Calculated properties

CsTaAs2O8 (C2/m, #12), biaxially strained by +0.5% in the (010) plane by PET-MAD-S 1.6 (machine-learned potential) -> volume per atom 18.1 Å³/atom
Mg2HgZnS4 (R3m) by HSE06 hybrid DFT -> volume per atom 22.8 Å³/atom
InCuSnS3 (Ama2, #40) by PET-OMat-S (machine-learned potential) -> volume per atom 21.2 Å³/atom
PdTiNi2Ge2 (P-6m2, #187) by rVV10 -> volume per atom 14.4 Å³/atom
DyLuNi2Ga4 (Amm2, #38) by GGA-PBEsol (remark: not the ground state) -> volume per atom 16.3 Å³/atom
ordered Hg0.5Mg0.5Se0.5Te0.5 (P3m1, #156) by r2SCAN meta-GGA -> volume per atom 31.3 Å³/atom
CaNi2Pd2Ga6 (Amm2) by GGA-PBEsol -> volume per atom 15.6 Å³/atom
ZrMo2O8 (zirconium molybdate) (P-3m1, #164), under 4.5 GPa by r²SCAN+rVV10 -> volume per atom 12.7 Å³/atom [experiment: ZrMo2O8 (C2/c) at ambient pressure: volume = 13.00 Å³/atom (diffraction)]
CaIrGaSn (Cmc21, #36), under 2 GPa by HSE06 hybrid DFT -> volume per atom 20.1 Å³/atom
chalcopyrite silver aluminum sulfide, biaxially strained by -2% in the (100) plane by AM05 -> volume per atom 20.5 Å³/atom [experiment: unstrained AgAlS2 (I-42d): volume = 20.80 Å³/atom (diffraction)]
ordered Mg0.25Cd0.25Hg0.5Te (P3m1, #156) by HSE06 hybrid DFT -> volume per atom 35.0 Å³/atom
Fe2Mn (P-3m1, #164) by DFT-LDA -> volume per atom 10.3 Å³/atom